DFT results

rVV10 gives the neutral point defect V(Se) (site 3 of 10) in Pt2TiTa2Se10 [#1] (30-atom host supercell, chemical potentials taken from the elemental phases) an E_form of 1.57 eV.

PBEsol gives the point defect F(O) (next to 2 Ge) in AlYGeO5 [#55] (1 out of 20) a substitution energy of 1.57 eV.

PBEsol predicts that a sheet of HfSn4S9Se has an electron affinity χ of 5.64 eV.

BEEF-vdW gives the TaB2 (100) surface [#141] (film thickness 7.9 Å) a DOS within ~0.2 eV of EF of 0.265 states/eV per atom.

PBEsol predicts that the neutral point defect V(Se) (site 6 of 6) in ordered CdS0.25Se0.75 [#6] (32-atom host supercell, chemical potentials taken from the elemental phases) has an E_form of 2.74 eV.

HSE06 gives a (10-10)-oriented film of Bi2La3Se (thickness ≈ 12 Å, indices referred to the ordered cell) a workfunction of 3.10 eV.

PBEsol predicts that D1a Ni4W has a V/N of 11.3 A^3/atom. Experiment gives it a volume of 11.67 Å³/atom (diffraction).

HSE06 predicts that Te substituting for Se (next to 1 Mo and 2 Ti) in TiMo2NbSe8 [Pmm2] (1 in 16) has a DOS within ~0.4 eV of EF of 0.405 states/eV per atom.